Simulation summary

A neutral arsenic monovacancy (V_As) (next to 4 Ga) in AlGa₂InAs₄ (R3m, #160) (32-atom cell, μi = μi(pure element)) was studied in PBE (remark: doubtful), where its defect formation energy equals 2.87 eV.
Zr₄CN₃ (Pm3̄m, #221) was studied in rVV10 (remark: doubtful: it includes the strain energy of another functional's geometry), where its energy of formation equals -1.61 eV/atom.
Within PBE, a (11-20) film of Ti (about 9 Å thick, with Ta for the outermost Ti) is found to have a work function of 3.80 eV.
Al₂InSc₂N₅ (R3̄m, #166) was studied in PBEsol, where its mean electronic relative permittivity equals 7.957 and its long-wavelength refractive index (mean over directions) equals 2.821.
A (110)-oriented surface of CsCl-type FeCo (slab thickness = 6.0 Å) was studied in PBE, where its net moment equals 2.27 μB/atom.
Within SevenNet-l3i5+D3(BJ) (machine-learned potential), a neutral O vacancy in α-quartz GeO2 (P3221) (27-atom cell, Ge-rich) is found to have a defect formation energy of 0.90 eV.
Within HSE06, a neutral S vacancy in 2H-MoS2 (P63/mmc) (24-atom cell) is found to have a theoretical widest gap near the Fermi level of 0.651 eV and a theoretical gap between filled and empty levels of 0.651 eV.
Within rev-vdW-DF2, a sheet of SnGeSe₂ is found to have an electron affinity of 4.12 eV.
Within r2SCAN, scheelite-type NaO4I (I41/a) is found to have a volume of 13.8 Å³/atom. Experiment gives it a volume of 14.18 Å³/atom (diffraction).
Within HSE06@PBE, the (11-20) surface of GaAlO3 (R3c) (9.9 Å film) is found to have a theoretical band gap of 3.79 eV. Measurements on GaAlO3 (alloy, R-3c) find a band gap of 6.45 eV (film, XPS energy-loss onset).
Within PW91, β-Si₃N₄ is found to have a theoretical smallest direct gap of 4.463 eV. As measured, Si3N4 (Fd-3m) has a band gap of 5.05 eV.
Within PBEsol, a (110)-oriented surface of chalcopyrite InAgSe₂ (I4̄2d, #122) (slab thickness = 6.4 Å) is found to have an electron affinity of 4.38 eV.